- Li₂SiO₃ (lithium metasilicate) in Cmc2₁, No. 36, neutral lithium-on-silicon antisite (Li_Si), 48-atom cell: DFT (r2SCAN) net magnetic moment of the simulation cell (spin only) 3 μB, highest spin moment of any atom 1.023 μB
- zinc blende gallium phosphide (110) in F-43m, No. 216, 9.6 Å film: DFT (PBEsol) conduction band minimum below the vacuum level 4.5 eV; vs experimental value: electron affinity 3.45 eV (single crystal, (110) face, cleaved surface, approximate preliminary value, photoemission)
- rhombohedral bismuth selenide in R-3m, No. 166, two-dimensional crystal, 1 layer: PBE+D3(BJ) calculated band gap Eg 1.0 eV; vs experimental value: Bi2Se3 (tetradymite-type layered, R-3m): optical gap 0.82 eV (few layers, film, 2 layers, optical absorption)
- PdIn2, (010) film, about 7 Å thick ({100} on the underlying tetragonal axes), with Au for the outermost In: WC (remark: doubtful) DOS near EF (about ±0.2 eV) 0.419 states/eV per atom